Computed values

crystal  symmetry  system  functional  remark  result  experiment
HfO5W  I4mm  -  revPBE  doubtful  directionally averaged hole effective mass (harmonic mean) 1.628 m_e  -
titanium(IV) oxide  Pnma  [100]–[001] shear strain: +2.25%  DFT-PBE  -  E_strained − E_unstrained 0.534 meV atom⁻¹; shear stress 0.525 GPa  -
Ga5AlP6  Cm  +1% biaxial strain in the (001) plane  PET-OMAD-S+D3(BJ) (machine-learned potential)  -  volume per atom 19.9 Å³ per atom  -
AsBrNi2  P-6m2  -  MACE-MPA-0 (machine-learned potential)  -  volume per atom 17.0 Å³ per atom  -
ClHOTi  Pmm2  -  BLYP  -  formation energy from the elements -1.40 eV per atom  -
V4Co11Si5  R-3m  -  DFT-PBE  -  net magnetization 0.75 μB per atom  -
scandium orthotantalate  Cmc2_1  at 12 GPa  DFT-PBEsol  -  volume per atom 11.4 Å³ per atom  -
LiO4SeV  Pnma  -  PBE+U  -  a-axis length 10.37 angstrom; unit-cell parameter b 6.155 angstrom; lattice parameter c 5.222 angstrom  -
CdMn5S6  C2/m  -  MACE-MPA-0 (machine-learned potential)  not the ground state  Hill shear modulus 20.61 GPa; VRH-averaged elastic modulus E 55.26 GPa  -
hexagonal gallium monosulfide  -  under biaxial strain of +3% in the (0001) plane  HSE06@PBE  -  computed lowest direct bandgap 1.793 eV  unstrained GaS (P63/mmc): smallest direct gap = 3.05 eV
zinc-blende gallium(III) antimonide  -  -  DFT-PBE  without LO-TO splitting  highest-frequency Γ mode without LO–TO splitting 210 1/cm  highest zone-centre phonon = 225.6 cm⁻¹ (zinc blende, Raman scattering)
MnCdCl4  -  sheet, on the lattice of MgCdCl4  DFT-PBE  -  maximum local spin moment 4.322 μB  -
Al2CdHfO6  P-3m1  -  HSE06@PBE  -  computed lowest direct bandgap 3.412 eV  -
AsNaS2  R-3m  at 4.5 GPa  DFT-PBEsol  -  bulk modulus B_0 73 GPa  -
Co7Cu  C2/m  [001] axis strained uniaxially by -1%  MEAM (force field)  -  E_strained − E_unstrained 0.645 meV atom⁻¹; stress along the uniaxial loading direction (positive for tension) -1.854 GPa  -
Pb2MgS2Se  P3m1  -  PET-MAD-S 1.6 (machine-learned potential)  -  bulk modulus B_0 58 GPa  -